DFT results

ordered PtS₀.₅Se₁.₅ [C2/m]
functional: PBE+D3(BJ)
density: 9.478 g cm⁻³
mean nearest-neighbour distance: 2.470 Å
cell length a: 9.646 Å
b lattice parameter: 7.434 Å
lattice parameter c: 8.026 Å
β (conventional cell): 126.6 deg

Al₂GaBSb₄ [Pmm2]
functional: MACE-MPA-0 (machine-learned potential)
Debye temperature Θ_D from the average sound velocity: 247.6 K

YSc2InN4 [Pmm2], +1% biaxial strain in the (001) plane
functional: PBEsol
directionally averaged hole effective mass (harmonic mean): 0.372 mₑ
energy difference ΔE with respect to the unstrained lattice: 2.931 meV/atom
mean biaxial stress (tension positive): 3.971 GPa

PtVSe₄ [P2/m], at a pressure of 1 GPa
functional: optB88-vdW
D(E) averaged from about 0.2 eV below to about 0.2 eV above E_F: 0.548 states/eV per atom
spin polarization near the Fermi level: 63.46 %
maximum atom-resolved spin moment: 1.400 μ_B

Al4PAsSb2 [Cm], +1% biaxial strain in the (100) plane
functional: MACE-MPA-0+D3(BJ) (machine-learned potential)
remark: without LO-TO splitting
maximum zone-center phonon frequency (no LO-TO splitting): 408 cm^-1

AgCrHfS4 [P2/m], -0.8% uniaxial strain along [100]
functional: PET-OMat-S (machine-learned potential)
energy difference ΔE with respect to the unstrained lattice: 0.389 meV/atom
applied uniaxial stress (σ > 0 for tension): -0.757 GPa

ReMo₃S₈ [P6̄m2], at a pressure of 3 GPa
functional: r²SCAN+D3(BJ)-ATM
D(E) averaged from about 0.4 eV below to about 0.4 eV above E_F: 0.247 states/eV per atom

ordered In₀.₅Ga₁.₅O₃ [Cm], ε_[001] = +2.4%, uniaxial
functional: PET-OMat-S (machine-learned potential)
energy difference ΔE with respect to the unstrained lattice: 4.266 meV/atom
applied uniaxial stress (σ > 0 for tension): 4.738 GPa

ordered Ga₀.₅Al₀.₅N [P3m1], ε_[11̄00] = +1.5%, uniaxial
functional: GW (G0W0@PBE)
calculated minimum direct band gap: 3.993 eV

HfTaS2Te2, sheet, +1% biaxial strain in its plane
functional: r²SCAN
work function Φ: 4.7 eV

MoWNb [P3m1], at a pressure of 2 GPa
functional: rSCAN
calculated bandgap: 0.0 eV

ordered ReS₀.₅Se₁.₅ [P3m1]
functional: rev-vdW-DF2
mean atomic volume: 19 Å³ per atom

MgLi₇ [P6̄m2], (0001) in-plane biaxial strain of +2.4%
functional: LDA
remark: doubtful: the k-mesh, or the interpolation on it, may be too coarse
mean atomic volume: 20 Å³ per atom

Hg₂CdS₃ [P3m1]
functional: Stillinger-Weber (force field)
mean atomic volume: 25 Å³ per atom

ordered Cs₀.₅Rb₀.₅SnBr₃ [P4/mmm], +3% (100) biaxial strain, out-of-plane dimension fixed
functional: PBE
calculated minimum direct band gap: 0.869 eV

TiO2 [Fd-3m], +1.5% biaxial strain in the (001) plane
functional: PET-OMAD-S+D3(BJ) (machine-learned potential)
mean atomic volume: 24 Å³ per atom
experiment: unstrained TiO2 (P42/mnm): volume 10.41 Å³/atom (diffraction)

WReO6 [P4/mmm]
functional: PET-OMAD-S (machine-learned potential)
bulk modulus B_0: 240 GPa

Hf₃Si₃N₈ [R3]
functional: revPBE
directionally averaged hole effective mass (harmonic mean): 1.529 mₑ

MnK₂RbO₃ [C2/m]
functional: r²SCAN
total magnetic moment per atom: 0.0 Bohr magnetons per atom

Ge₂WO₅ [C2/m]
functional: PBE
remark: doubtful: it includes the strain energy of another functional's geometry
enthalpy of formation: -1.6 eV per atom

lithium niobite (LiNbO₂) [P6₃/mmc], (112̄0) in-plane biaxial strain of +1%
functional: optB88-vdW
effective mass of electrons: 1.52 mₑ

Rb2MnVF8 [P2/c]
functional: r²SCAN
total magnetic moment per atom: 0.5 Bohr magnetons per atom

CdCu₂SiSe₄ [I4̄], ε_[001] = +0.5%, uniaxial
functional: PBEsol
calculated minimum direct band gap: 0.415 eV

Fe₃Pd [Fm3̄m]
functional: PBEsol
density: 9.158 g cm⁻³
mean nearest-neighbour distance: 2.527 Å
cell length a: 5.835 Å
average distance from the Fe site to its 8 nearest neighbors: 2.527 Å